Computed values

With PW91, we obtain for IrCo3 (space group Pm-3m) (on the lattice of TaCo3) an average DOS within approximately ±0.2 eV of the Fermi level of 1.584 states/eV per atom, a spin polarization around the Fermi energy of -13.08 % and a largest single-site spin moment (m_max) of 1.362 μ_B.
With DFT (PBEsol), we obtain for MnFePtNi5 (space group Pmm2) an average volume per atom of 11.4 Å^3/atom.
Calculations on B2 RhMn with DFT-LDA yield a bulk elastic modulus of 230 GPa.
With PET-OMat-S (machine-learned potential), we obtain for Si2GeN4 (space group P21/m) (-2.4% biaxial strain in the (100) plane) an average volume per atom of 10.9 Å^3/atom.
With rev-vdW-DF2, we obtain for HfSnCu2O4 (space group Cm) an average DOS within approximately ±0.2 eV of the Fermi level of 0.192 states/eV per atom.
Calculations on a nanosheet of HfSSe (uniaxial ε = +1.6% along the shortest lattice translation) with HSE06@PBE yield an E_vac − E_CBM of 4.56 eV.
Calculations on tausonite (strontium titanium trioxide) with rSCAN yield an energy per atom referenced to the P4/mbm structure of -0.050 meV/atom.
Calculations on ordered ZnSi0.5Ge0.5N2 (space group Pc) ((001) plane strained biaxially by +2%, remaining dimensions unchanged) with mBJ yield a hole effective mass (harmonic mean over directions) of 1.270 m_0.
With DFT (PBE), we obtain for ordered Hf0.5Zr0.5Ta0.5Nb0.5O4 (space group Cmm2) (uniaxial [100] strain of +3%) an average volume per atom of 12.8 Å^3/atom.
Calculations on titanium(IV) oxide(B) (uniaxial [001] strain of +3.6%) with GFN1-xTB (tight binding) yield an average volume per atom of 10.7 Å^3/atom. Measurements on unstrained TiO2 (P42/mnm) find a volume of 10.40 Å³/atom (diffraction).
Calculations on ditantalum pentoxide (space group Cmmm) (ε = +2% along [010], all other strain components zero) with HSE06@PBE yield a calculated lowest direct bandgap of 4.577 eV. In experiments on unstrained Ta2O5 (Amm2), the band gap is 4.0 eV (powder, diffuse reflectance).
With PET-MAD-S 1.6 (machine-learned potential), we obtain for diamond cubic Si (space group Fd-3m) a bulk elastic modulus of 87 GPa. When it is measured, the bulk modulus is 99 GPa (experimental reference value).
With DFT (PBEsol), we obtain for L12 lanthanum tristannide a bulk elastic modulus of 64 GPa. In the lab, it shows a bulk modulus of 51.5 GPa (295 K, from elastic constants of the neutron phonon dispersion).
With MACE-MPA-0 (machine-learned potential), we obtain for Mo2HfC2Si (space group P3m1) a bulk elastic modulus of 195 GPa.
With DFT-LDA, we obtain for Al6Cu3Pt (space group Pm) (uniaxial [001] strain of +1%) an average DOS within approximately ±0.2 eV of the Fermi level of 0.272 states/eV per atom.
Calculations on TaSi4C5 (space group Cm) with GFN1-xTB (tight binding) (remark: without LO-TO splitting) yield a top zone-centre optical mode of 791 cm-1.
With DFT (PBEsol), we obtain for SrS (space group Fm-3m) (on the lattice of SrSe) an isotropic Poisson ratio (VRH) of 0.172, a longitudinal acoustic velocity (polycrystalline average) of 4.503 km/s, a transverse sound velocity v_t of the polycrystalline aggregate of 2.833 km/s and an elastic-constant Debye temperature T_D of 300.0 K.
With DFT (PBE), we obtain for TiSiN2O (space group Cc) (remark: doubtful) an electron effective mass of 3.12 m_0.
With DFT (PBE), we obtain for Cd3SrO4 (space group R-3m) (at the lattice parameters of SrCa3O4) a calculated lowest direct bandgap of 0.445 eV.
Calculations on LaRu2Si2 (space group I4/mmm) with SevenNet-0 (machine-learned potential) (remark: without LO-TO splitting) yield a top zone-centre optical mode of 328 cm-1.
With DFT (PBE), we obtain for CsSbSe2 (space group P2/c) an E_f of -0.71 eV per atom.
Calculations on 4H-carborundum (space group P63mc) (relaxed from P63mc) with MEAM (force field) yield a bulk elastic modulus of 230 GPa. Measurements on SiC (P63mc) find a bulk modulus of 220 GPa (4H, 300 K, adiabatic, from measured elastic constants).
Calculations on ZnPb2O3 (space group C2/m) with r2SCAN meta-GGA yield an average volume per atom of 19.6 Å^3/atom.
With HSE06@PBE, we obtain for a nanosheet of ordered In0.5Ga0.5Se0.5Te0.5 a calculated lowest direct bandgap of 2.480 eV.